DFT results

compound & space group & system & theory & remark & result & experiment \\
\hline
D019 WIr3 & P63/mmc & (0001) surface, 6.6 Å film & rev-vdW-DF2 & - & density of electronic states g(E) within roughly 0.2 eV on either side of the Fermi level 0.645 states/eV per atom & - \\
HfW & #65 & (100) surface, 11.7 Å thick film & r2SCAN & - & density of electronic states g(E) within roughly 0.2 eV on either side of the Fermi level 1.136 states/eV per atom & - \\
rock-salt SnC & - & (001) surface, 9.5 Å thick film & LDA & doubtful & density of electronic states g(E) within roughly 0.2 eV on either side of the Fermi level 0.427 states/eV per atom & - \\
MgLuLi2 & Fm-3m & (110) surface, 10.0 Å film & WC & - & density of electronic states g(E) within roughly 0.2 eV on either side of the Fermi level 0.954 states/eV per atom & - \\
AlCu & - & film, in (001) orientation,, around 13 Å in thickness, indices relative to the ordered structure's axes & r2SCAN & - & density of electronic states g(E) within roughly 0.2 eV on either side of the Fermi level 0.227 states/eV per atom & - \\
PtSn₄ & #68 & (001) surface, 6.4 Å thick film & PBE & - & density of electronic states g(E) within roughly 0.2 eV on either side of the Fermi level 0.482 states/eV per atom & - \\
CoPtSi₂ & #31 & (100) surface, 10.3 Å thick film & PBE & - & density of electronic states g(E) within roughly 0.2 eV on either side of the Fermi level 0.385 states/eV per atom & - \\
PtPdGe₂ & #31 & (010) surface, 11.6 Å thick film & PBEsol & - & density of electronic states g(E) within roughly 0.2 eV on either side of the Fermi level 0.355 states/eV per atom & - \\
ordered Zr₀.₅Ti₀.₅Se₂ & #10 & 2D form, N = 3 layers & r2SCAN+D3(BJ) & doubtful & density of electronic states g(E) within roughly 0.2 eV on either side of the Fermi level 0.111 states/eV per atom & - \\
Co₂NiSi₆ & #139 & (100) surface, 5.6 Å thick film & PBEsol & doubtful: the cells may differ in a second way, such as a distortion that only some of them made, so their differences needn't come from the stated change & density of electronic states g(E) within roughly 0.2 eV on either side of the Fermi level 0.437 states/eV per atom & - \\
Nb2S3Te & Pmn21 & sheet, 4 layers & PBE+D3(BJ) & - & density of electronic states g(E) within roughly 0.2 eV on either side of the Fermi level 0.750 states/eV per atom & - \\
Co₂ZrSi₂ & #139 & - & r2SCAN & - & density of electronic states g(E) within roughly 0.2 eV on either side of the Fermi level 0.431 states/eV per atom & - \\
Ag & - & film, in (001) orientation,, thickness ≈ 12 Å, Cu substituted for the outermost Ag & r2SCAN & - & density of electronic states g(E) within roughly 0.2 eV on either side of the Fermi level 0.247 states/eV per atom & - \\
CuAl₂ & #65 & (010) surface, 5.8 Å thick film & revPBE+D3(BJ) & - & density of electronic states g(E) within roughly 0.2 eV on either side of the Fermi level 0.351 states/eV per atom & - \\
CuAl2-type CrSb₂ & - & - & PBE & - & density of electronic states g(E) within roughly 0.2 eV on either side of the Fermi level 0.549 states/eV per atom; DOS spin polarization near EF 34.78 %; highest spin magnetic moment among all atomic sites 2.234 Bohr magnetons & CrSb2 (orthorhombic marcasite, Pnnm): ordered moment 1.9 μB (for Cr, neutron diffraction) \\
ZnPt & - & film, in (001) orientation,, thickness ≈ 7 Å, Al substituted for the outermost Pt & PBE & doubtful & density of electronic states g(E) within roughly 0.2 eV on either side of the Fermi level 0.324 states/eV per atom & - \\